Calculated properties

PBEsol gives HfSiO$_{4}$ (#141) a lattice constant a of 6.561 Å, a lattice constant c of 5.961 Å, a density of 7.003 g/cm³ and a mean distance to the nearest neighbour of 1.710 Å. Experimentally, it has a = 6.572, c = 5.963 Å (zircon-type tetragonal, earlier structure determination) and a density of 6.97 g/cm³ (zircon type (hafnon), synthetic).
PBEsol gives body-centered cubic Nb (pressure: 2 GPa) a lattice constant a of 3.255 Å, a density of 8.950 g/cm³, a mean distance to the nearest neighbour of 2.819 Å, a shortest distance from Nb to its first shell of neighbours of 2.819 Å, a longest distance from Nb to its first shell of neighbours of 2.819 Å and a change in volume of -1.072 %. In experiments on Nb (Im-3m) at ambient pressure, the density is 8.57 g/cm³ (at STP). In experiments on Nb (bcc, Im-3m) at ambient pressure, a = 3.299 Å.
PBEsol gives Cd$_{2}$InAl$_{3}$O$_{8}$ (#8) ((001) plane strained biaxially by +4.5%) a lattice constant a of 18.82 Å, a lattice constant b of 3.345 Å, a lattice constant c of 5.355 Å, a density of 5.469 g/cm³, a mean distance to the nearest neighbour of 1.965 Å and a shortest distance from In to its first shell of neighbours of 2.154 Å.
PBE predicts that Ca$_{2}$N (#166) (pressure: 1.5 GPa) has a lattice constant a of 3.574 Å, a lattice constant c of 18.82 Å, a density of 2.254 g/cm³, a mean distance to the nearest neighbour of 2.414 Å, a shortest distance from Ca to its first shell of neighbours of 2.414 Å and a longest distance from Ca to its first shell of neighbours of 2.414 Å. Experimentally, Ca2N (R-3m) at ambient pressure has a = 3.62 Å.
r²SCAN gives ZrTiMo$_{2}$Si$_{4}$ (#25) a lattice constant a of 3.043 Å, a lattice constant b of 7.856 Å, a lattice constant c of 5.279 Å, a density of 5.833 g/cm³, a mean distance to the nearest neighbour of 2.572 Å and a shortest distance from Mo to its first shell of neighbours of 2.501 Å.
PBE predicts that HfSi$_{3}$O$_{8}$ (#5) ([001] axis strained uniaxially by -0.8%) has a lattice constant a of 7.544 Å, a lattice constant b of 7.680 Å, a lattice constant c of 7.543 Å, a density of 2.969 g/cm³, a mean distance to the nearest neighbour of 1.653 Å and a shortest distance from Hf to its first shell of neighbours of 1.937 Å.
PBE predicts that Ho$_{2}$Rh$_{6}$Co$_{6}$P$_{7}$ (#147) has a lattice constant a of 9.356 Å and a lattice constant c of 3.729 Å.
PBEsol gives In$_{4}$PAs$_{2}$Sb (#25) ((001) plane strained biaxially by -2.4%) a lattice constant a of 4.237 Å, a lattice constant b of 8.508 Å, a lattice constant c of 6.288 Å, a density of 5.582 g/cm³, a mean distance to the nearest neighbour of 2.599 Å and a shortest distance from In to its first shell of neighbours of 2.537 Å.
r2SCAN+rVV10 gives Cr$_{2}$OSI$_{2}$ (#25) (pressure: 2 GPa) a lattice constant a of 3.532 Å, a lattice constant b of 4.388 Å, a lattice constant c of 8.502 Å, a density of 5.114 g/cm³, a mean distance to the nearest neighbour of 2.351 Å and a shortest distance from Cr to its first shell of neighbours of 2.149 Å.
PBE gives In$_{4}$GaAs$_{2}$Sb$_{3}$ (#160) ((001) plane strained biaxially by +2%) a lattice constant a of 4.604 Å, a lattice constant c of 54.72 Å, a density of 5.176 g/cm³, a mean distance to the nearest neighbour of 2.744 Å, a shortest distance from Sb to its first shell of neighbours of 2.707 Å and a longest distance from Sb to its first shell of neighbours of 2.871 Å.
PBE gives V2S5 (I4/mmm) (at 1.5 GPa) a lattice constant a of 6.113 Å, a lattice constant c of 10.65 Å, a density of 2.187 g/cm³, a mean distance to the nearest neighbour of 2.185 Å and a shortest distance from V to another atom of 2.130 Å. When V2S5 (phase not stated) at ambient pressure is measured, the density is 3 g/cm³ (288 to 298 K).
PBEsol predicts that Cu$_{6}$Ir$_{3}$Pt (#187) has a lattice constant a of 2.650 Å, a lattice constant c of 21.25 Å, a density of 14.82 g/cm³, a mean distance to the nearest neighbour of 2.568 Å, a shortest distance from Cu to its first shell of neighbours of 2.521 Å and a longest distance from Cu to its first shell of neighbours of 2.650 Å.
rev-vdW-DF2 gives InGaCl$_{2}$Br$_{2}$ (#12) a lattice constant a of 11.60 Å, a lattice constant b of 3.702 Å, a lattice constant c of 8.172 Å, a density of 4.245 g/cm³, a mean distance to the nearest neighbour of 2.594 Å and a β of the conventional cell of 112.2 °.
PBEsol predicts that PbGeTi2O6 (P4/mmm) has a lattice constant a of 3.882 Å, a lattice constant c of 7.755 Å, a density of 6.699 g/cm³, a mean distance to the nearest neighbour of 2.088 Å, a shortest distance from Pb to its first shell of neighbours of 2.745 Å and a longest distance from Pb to its first shell of neighbours of 2.792 Å.
PBEsol gives Hf$_{2}$GeO$_{6}$ (#139) (pressure: 8 GPa) a lattice constant a of 3.480 Å, a lattice constant c of 14.79 Å, a density of 9.746 g/cm³, a mean distance to the nearest neighbour of 2.120 Å and a mean distance from the Ge site to its 8 nearest neighbours of 2.098 Å.
PBEsol gives InAlS$_{3}$ (#148) a lattice constant a of 6.277 Å, a lattice constant c of 17.05 Å, a density of 4.074 g/cm³ and a mean distance to the nearest neighbour of 2.424 Å.
PBE+U predicts that K3Mn2NiO6 (P-1) has a lattice constant a of 6.359 Å, a lattice constant b of 7.521 Å and a lattice constant c of 8.545 Å.
rev-vdW-DF2 gives MoO$_{3}$ (#63) ((010) plane strained biaxially by -2.4%) a lattice constant a of 3.677 Å, a lattice constant c of 3.658 Å, a density of 4.725 g/cm³, a mean distance to the nearest neighbour of 1.787 Å, a shortest distance from Mo to its first shell of neighbours of 1.680 Å and a longest distance from Mo to its first shell of neighbours of 1.680 Å. When unstrained MoO3 (orthorhombic, Pnma) is measured, the density is 4.692 g/cm³.
PBEsol predicts that Pb2AsTaO6 (Pmm2) has a lattice constant a of 4.028 Å, a lattice constant b of 8.200 Å, a lattice constant c of 4.330 Å, a density of 8.896 g/cm³ and a mean distance to the nearest neighbour of 2.005 Å.
PBEsol predicts that CdZnSe2 (P3m1) has a lattice constant a of 4.126 Å, a lattice constant c of 6.837 Å, a density of 5.531 g/cm³, a mean distance to the nearest neighbour of 2.492 Å, a shortest distance from Se to its first shell of neighbours of 2.439 Å and a longest distance from Se to its first shell of neighbours of 2.625 Å.
PBEsol predicts that CuGa$_{5}$Se$_{8}$ (#111) ([110] axis strained uniaxially by -3.6%) has a lattice constant a of 5.344 Å, a lattice constant c of 11.26 Å, a density of 5.394 g/cm³, a mean distance to the nearest neighbour of 2.407 Å, a shortest distance from Se to its first shell of neighbours of 2.383 Å and a longest distance from Se to its first shell of neighbours of 2.484 Å.
PBEsol predicts that Co2Ni2PbGe (P3m1) (at 5 GPa) has a lattice constant a of 4.001 Å, a lattice constant c of 5.436 Å, a density of 11.35 g/cm³ and a mean distance to the nearest neighbour of 2.367 Å.
LDA predicts that fluorite-type Al$_{2}$Cu has a lattice constant a of 5.668 Å, a density of 4.287 g/cm³ and a mean distance to the nearest neighbour of 2.454 Å. When Al2Cu (θ, I4/mcm) is measured, the density is 4.36 g/cm³.
PBEsol predicts that GaIn$_{2}$As$_{3}$ (#63) (pressure: 4 GPa) has a lattice constant a of 4.035 Å, a lattice constant b of 25.43 Å, a lattice constant c of 5.491 Å, a density of 6.178 g/cm³, a mean distance to the nearest neighbour of 2.550 Å and a shortest distance from In to its first shell of neighbours of 2.650 Å.
PBEsol predicts that WZ InAs ((11$\bar{2}$0) plane strained biaxially by -1%) has a lattice constant a of 4.275 Å, a lattice constant c of 6.992 Å, a density of 5.644 g/cm³, a mean distance to the nearest neighbour of 2.622 Å, a shortest distance from As to its first shell of neighbours of 2.622 Å and a longest distance from As to its first shell of neighbours of 2.630 Å. As measured, unstrained InAs (F-43m) has a density of 5.66 g/cm³ (given as specific gravity). As measured, unstrained InAs (wurtzite, P63mc) has a = 4.274 Å.
r²SCAN gives CaAl$_{2}$ (#191) (initial space group P6/mmm) a lattice constant a of 4.586 Å, a lattice constant c of 3.768 Å, a density of 2.275 g/cm³, a mean distance to the nearest neighbour of 2.849 Å and a shortest distance from Al to another atom of 2.648 Å. Experimentally, CaAl2 (Fd-3m) has a density of 2.405 g/cm³ (X-ray density).
PBE+D3(BJ) predicts that Hf2S2SeTe (P3m1) has a lattice constant a of 3.679 Å, a lattice constant c of 12.20 Å, a density of 7.287 g/cm³ and a mean distance to the nearest neighbour of 2.633 Å.
PBE gives Ga$_{2}$AlAs$_{3}$ (#8) a lattice constant a of 21.09 Å, a lattice constant b of 4.063 Å, a lattice constant c of 7.032 Å, a density of 4.573 g/cm³ and a mean distance to the nearest neighbour of 2.484 Å.
PBE gives Eu$_{2}$HgIn (#225) a lattice constant a of 7.843 Å, a density of 8.527 g/cm³ and a mean distance to the nearest neighbour of 3.396 Å.
PBE+D3(BJ) predicts that B$_{4}$N$_{3}$P (#44) has a lattice constant a of 2.671 Å, a lattice constant b of 13.36 Å, a lattice constant c of 4.725 Å, a density of 2.290 g/cm³ and a mean distance to the nearest neighbour of 1.513 Å.
PBEsol gives PtPdSe4 (P21/c) (-3% biaxial strain in the (010) plane) a lattice constant a of 5.560 Å, a lattice constant b of 5.916 Å, a lattice constant c of 7.574 Å, a density of 8.232 g/cm³, a mean distance to the nearest neighbour of 2.415 Å and a shortest distance from Pd to its first shell of neighbours of 2.428 Å.
PBE+U gives Cs3KV2F12 (P-4m2) a lattice constant a of 6.520 Å and a lattice constant c of 8.722 Å.